Simulation summary

According to HISS, YV2Ga2 (I4/mmm) (at 5 GPa) has a cell volume per atom of 17 Å³/atom.

According to LDA, tetragonal GaAl₆As₇ (I-4m2) has a cell volume per atom of 22 Å³/atom.

At the PBEsol+U level, cubic MnTiF₆ (Fm-3m) (under uniaxial strain of -1% in the [111] direction) shows a cell volume per atom of 15 Å³/atom.

According to GGA-PBEsol, orthorhombic ZrSi₃C₄ (Amm2) has a cell volume per atom of 12 Å³/atom.

According to PET-OMat-S (machine-learned potential), rhombohedral GdRbS₂ (R-3m) has a cell volume per atom of 28 Å³/atom. As measured, GdRbS2 (R-3m) has a volume of 27.71 Å³/atom (293 K, diffraction).

According to r2SCAN+D3(BJ), Sr2Ca2Mg2SbAsP2 (Cm) has a cell volume per atom of 26 Å³/atom.

At the GGA-PBEsol level, AgHg2InTe2Se2 (Fmm2) shows a cell volume per atom of 31 Å³/atom.

According to r²SCAN, In2Al3P4Sb (R3m) has a cell volume per atom of 24 Å³/atom.